- B6O (R-3m): revPBE+D3 lattice constant a 5.358 Å, lattice constant c 12.187 Å [experiment: a = 5.367, c = 12.325 Å]
- Sr4V2O4(Se2O5)(SeO3)4 (Fdd2): r2SCAN0 lattice constant a 12.082 Å, lattice constant b 25.309 Å, lattice constant c 12.829 Å [experiment: a = 12.158, b = 25.161, c = 12.859 Å (296 K, diffraction, on the paper's own axes)]
- elpasolite Cs2AgSbCl6: LDA volume 28 Å³/atom [experiment: volume 30.32 Å³/atom (213 K, diffraction)]
- ZnTe: PBE+D3 TO phonon at Γ 182 cm⁻¹ [experiment: zone-centre TO phonon 177 cm⁻¹ (sphalerite)]
- chalcopyrite LiGaTe2: PBEsol formation energy -0.6 eV/atom
- MnAl2O4 spinel: BLYP lattice constant a 8.327 Å [experiment: a = 8.258 Å (galaxite, spinel, 298 K, X-ray diffraction)]
- diamond cubic Si (Fd-3m): PBE static dielectric constant 13 [experiment: static permittivity 12 (diamond)]
- 8H hexagonal perovskite LiBa4Ta3O12: HSE06+D3 volume 13 Å³/atom [experiment: volume 13.91 Å³/atom (diffraction)]
- Pd: vdW-DF3-opt2 elastic constant C33 218 GPa, elastic constant C44 71.6 GPa, elastic constant C66 71.6 GPa [experiment: C44 71.7 GPa (fcc, 298 K)]
- Gd2O3 (Ia-3): HSE06 spin moment of Gd 6.88 μB
- Ba3Gd2P4S16 (Pbcn): BLYP calculated band gap 1.3 eV
- NaYTe4O10 (P42/nbc), using the r²SCAN-relaxed structure: G₀W₀@r2SCAN calculated least direct gap 5.35 eV
- celestite (SrSO4): LAK calculated least direct gap 7.00 eV
- YFe3 (R-3m): PET-OMat (a learned potential that was trained on PBE), at its own relaxed structure and not DFT's volume 15 Å³/atom
- Au2HfAl (Fm-3m): PBEsol lattice constant a 6.537 Å [experiment: a = 6.55 Å (Cu2AlMn type, from two-phase alloy of this nominal composition, X-ray powder diffraction)]
- orthorhombic Sb2Se3: LAK (remark: without LO-TO splitting) highest zone-center phonon 233 cm-1 [experiment: highest zone-centre phonon 213.3 cm⁻¹ (orthorhombic Pbnm, single crystal, Raman spectroscopy)]